Calculated properties

DFT (r2SCAN) gives YRu4As10P2 [P1] a density of states within about 0.4 eV of the Fermi level of 0.361 states/eV per atom and an energy of mixing from YRu4P12 and YRu4As12 in the Im-3 structure of 9.913 meV/atom.
DFT (PBEsol) gives IrRh2Ni2Al5 [P4/mmm] a bulk modulus of 203 GPa.
DFT (r2SCAN) gives P substituting for Ge in LaYGeSe [R3m] (1 in 7) a density of states within about 0.4 eV of the Fermi level of 0.177 states/eV per atom.
r2SCAN+D3(BJ) predicts that a neutral copper vacancy in Ag4CuIn [P4/mmm] (supercell of 24 atoms) has a density of states within about 0.4 eV of the Fermi level of 0.293 states/eV per atom.
DFT-LDA gives manganese on a lattice site in copper (Cu) (doped with 12.5% manganese) a density of states within about 0.4 eV of the Fermi level of 0.558 states/eV per atom, a spin polarisation near the Fermi level of -51.38 %, a net spin moment of the cell of 3.763 μB and a largest spin moment on one atom of 3.284 μB.
MACE-MPA-0 (machine-learned potential) gives the (11-20) surface of SrLa2P [R3m] (8.1 Å film) a surface energy of 0.65 J/m2.
DFT (r2SCAN) gives magnesium at the potassium position in tetragonal potassium niobium oxide (1 out of 6) a calculated widest gap near the Fermi level of 2.523 eV and a calculated gap between filled and empty levels of 0.000 eV.
DFT (r2SCAN) gives a neutral Cr vacancy in 1T-CrTe2 [P-3m1] (27-atom cell) a density of states within about 0.4 eV of the Fermi level of 0.518 states/eV per atom, a spin polarisation near the Fermi level of 17.10 %, a net spin moment of the cell of 18.97 μB and a largest spin moment on one atom of 3.069 μB.
hybrid DFT (HSE06) gives the (101) facet of BaPbCl4 [P4/mmm] (film 12.2 angstroms in thickness) a mean distance to the nearest neighbour of 3.052 Å, a distance between the film's outermost nuclei of 10.40 Å and a shortest distance between two atoms of 2.954 Å.
PET-MAD-S 1.6 (machine-learned potential) gives Sc2Ru4GaAl [P4/mmm] a volume of 14.8 Å³/atom.
DFT (r2SCAN) gives the (100) facet of ordered Ga0.8Al0.2As [Imm2] (film 4.0 angstroms in thickness) an ionization potential of 5.56 eV.
hybrid DFT (HSE06) gives indium at the silicon position (4-fold site) in Ca2Rh4AlSi3 [C222] (1 out of 9) a substitution energy of 0.64 eV.
In the lab, SnCl2 (Pnma) shows an ionisation energy of 6.6 eV (film, UPS). rVV10 predicts that a 2D sheet of tin(II) chloride (SnCl2) [C2/m] (1-layer slab) (remark: doubtful: the cells may differ in a second way, such as a distortion that only some of them made, so their differences needn't come from the stated change) has an ionization potential of 6.82 eV.
DFT (PBEsol) gives a neutral sulfur vacancy (site 1 of 3) in La3CdAlS7 [P6_3] (24-atom cell, μ_i = μ_i(pure element)) a formation energy of 3.83 eV.
DFT (r2SCAN) predicts that the (110) surface of CoPdNi2 [P4/mmm] (3.6 Å film) has a density of states within about 0.2 eV of the Fermi level of 1.241 states/eV per atom and a largest spin moment on one atom of 2.132 μB.
hybrid DFT (HSE06) gives V substituting for Sn in SnPtO4 [P2/m] (1 in 4) (remark: doubtful: a hybrid seldom loses a moment, so this one has probably kept a false state from its start) a calculated widest gap near the Fermi level of 0.630 eV, a calculated gap between filled and empty levels of 0.000 eV, a net spin moment of the cell of 0.000 μB and a largest spin moment on one atom of 0.000 μB.